Calculated properties

[PBE+D3(BJ)] SeO2 (space group Pmc21), F substituting for O (site 1 of 3), 1 in 16: unit cell dimension a = 5.284 Å, lattice constant b = 4.634 Å, lattice constant c = 7.347 Å, avg. dopant–NN distance = 1.881 Å, relative change in volume per atom = 1.628 %
[DFT (r2SCAN)] Al₂AsP (space group R3m), substitutional magnesium impurity at the aluminum site (next to 1 As and 3 P), substitution level 1/14: unit cell dimension a = 3.946 Å, lattice constant c = 19.48 Å, mean dopant–neighbour distance over the 4 closest atoms = 2.530 Å, relative change in volume per atom = 1.199 %
[DFT-PBE] AlAsIn₂P₂ (space group Imm2): unit cell dimension a = 4.158 Å, lattice constant b = 12.41 Å, lattice constant c = 5.874 Å, density = 4.311 g/cm³, average distance from each atom to its closest neighbor = 2.464 Å, shortest interatomic distance d_min = 2.382 Å
[rev-vdW-DF2] Sb₂Se₂SnTe₂ (space group R3m): unit cell dimension a = 4.231 Å, lattice constant c = 40.69 Å, density = 6.123 g/cm³, average distance from each atom to its closest neighbor = 2.948 Å, average interlayer distance d = 13.56 Å
[DFT-PBEsol] Al₃Hf (space group C2/m), substitutional zinc impurity at the aluminum site (site 1 of 3), substitution level 1/24: unit cell dimension a = 5.607 Å, lattice constant b = 5.609 Å, lattice constant c = 8.963 Å, mean dopant–neighbour distance over the 12 closest atoms = 2.866 Å, relative change in volume per atom = -0.263 %
[DFT (LDA)] Ni₃PtSi₄ (space group R3), substitutional germanium impurity at the silicon site (next to 6 Ni, 1 Pt and 6 Si), with 25% germanium: unit cell dimension a = 6.454 Å, lattice constant c = 8.092 Å, mean dopant–neighbour distance over the 13 closest atoms = 2.658 Å, relative change in volume per atom = 2.817 %
[DFT-PBEsol] AlBi₂FeO₆ (space group R3), substitutional magnesium impurity at the aluminum site, substitution level 1/4: unit cell dimension a = 5.489 Å, lattice constant c = 13.60 Å, mean dopant–neighbour distance over the 6 closest atoms = 2.064 Å, relative change in volume per atom = 0.873 %
[DFT (r2SCAN)] TaNbRu3Co3 (space group P4mm): unit cell dimension a = 3.756 Å, lattice constant c = 7.478 Å, density = 11.87 g/cm³, average distance from each atom to its closest neighbor = 2.594 Å, average distance from Nb to its 12 nearest neighbors = 2.678 Å
[DFT-PBEsol] Ba₂Bi₂O₂Se₃ (space group C2/m): unit cell dimension a = 13.93 Å, lattice constant b = 4.170 Å, lattice constant c = 9.761 Å
[PBE+D3(BJ)] beta-InSe (space group P63/mmc): unit cell dimension a = 4.040 Å, lattice constant c = 16.75 Å, density = 5.437 g/cm³, average distance from each atom to its closest neighbor = 2.663 Å, average interlayer distance d = 8.375 Å; vs measured: a = 4, c = 16.62 Å (powder, X-ray diffraction), density = 5.55 g/cm³ (hexagonal)
[DFT-PBE] FeGaO₃ (space group R32), substitutional indium impurity at the gallium site, substitution level 1/8 (remark: not the ground state): unit cell dimension a = 5.142 Å, lattice constant c = 13.82 Å, mean dopant–neighbour distance over the 6 closest atoms = 2.175 Å, relative change in volume per atom = 1.869 %
[DFT-PBE] C15 CaPt₂ (space group Fd-3m), substitutional sodium impurity at the calcium site, substitution level 1/8: unit cell dimension a = 7.697 Å, mean dopant–neighbour distance over the 16 closest atoms = 3.215 Å, relative change in volume per atom = -0.503 %
[PBE+D3(BJ)] S₄Se₂Sn₃ (space group Cm): unit cell dimension a = 19.34 Å, lattice constant b = 3.727 Å, lattice constant c = 5.884 Å, density = 5.031 g/cm³, average distance from each atom to its closest neighbor = 2.614 Å, angle β between the conventional lattice vectors a and c = 90.03 °
[DFT-PBE] MoReS₂Te₂ (space group Imm2): unit cell dimension a = 7.076 Å, lattice constant b = 7.375 Å, lattice constant c = 10.30 Å
[DFT-PBE] TiZr2N3 (space group P-3m1): unit cell dimension a = 3.180 Å, lattice constant c = 7.747 Å, density = 6.665 g/cm³, average distance from each atom to its closest neighbor = 2.229 Å, shortest interatomic distance d_min = 2.184 Å
[DFT (LDA)] Ta2Si (space group Ibam), Nb substituting for Ta, under -1% of biaxial strain in the (100) plane, 25% Nb: unit cell dimension a = 6.032 Å, lattice constant b = 6.164 Å, lattice constant c = 4.959 Å, mean dopant–neighbour distance over the 15 closest atoms = 2.975 Å, relative change in volume per atom = 0.172 %
[r2SCAN+D3(BJ)] Hf₂S₄Se₂Zr (space group C2/m): unit cell dimension a = 13.55 Å, lattice constant b = 3.680 Å, lattice constant c = 8.745 Å
[DFT (r2SCAN)] CsCl-type RuSi, substitutional gallium impurity at the silicon site, substitution level 1/16: unit cell dimension a = 2.920 Å, mean dopant–neighbour distance over the 8 closest atoms = 2.569 Å, relative change in volume per atom = 0.350 %
[DFT-PBE] CoCuGa₃ (space group P3m1), substitutional zinc impurity at the cobalt site, substitution level 1/6: unit cell dimension a = 4.158 Å, lattice constant c = 4.974 Å, mean dopant–neighbour distance over the 11 closest atoms = 2.657 Å, relative change in volume per atom = 2.133 %
[rev-vdW-DF2] S₂Se₂SnZr (space group P3m1), substitutional iron impurity at the tin site (next to 6 S), substitution level 1/6: unit cell dimension a = 3.724 Å, lattice constant c = 23.42 Å, mean dopant–neighbour distance over the 6 closest atoms = 2.326 Å, relative change in volume per atom = -3.268 %
[DFT-PBEsol] Cu₂KO₄Rb (space group Amm2): unit cell dimension a = 5.414 Å, lattice constant b = 4.658 Å, lattice constant c = 11.59 Å, density = 3.586 g/cm³, average distance from each atom to its closest neighbor = 2.041 Å, shortest interatomic distance d_min = 1.818 Å
[r2SCAN+D3(BJ)] Mo₃Te₈Zr (space group Pm), substitutional bromine impurity at the tellurium site (site 3 of 8), substitution level 1/16: unit cell dimension a = 6.308 Å, lattice constant b = 3.605 Å, lattice constant c = 14.29 Å, mean dopant–neighbour distance over the 3 closest atoms = 2.810 Å, relative change in volume per atom = 3.162 %
[PBE+D3(BJ)] W4S5Se3 (space group P3m1): unit cell dimension a = 3.198 Å, lattice constant c = 24.75 Å
[DFT-PBEsol] 3C-SiC (space group F-43m), In substituting for Si, 1 in 27: unit cell dimension a = 4.383 Å, mean dopant–neighbour distance over the 4 closest atoms = 2.119 Å, relative change in volume per atom = 1.800 %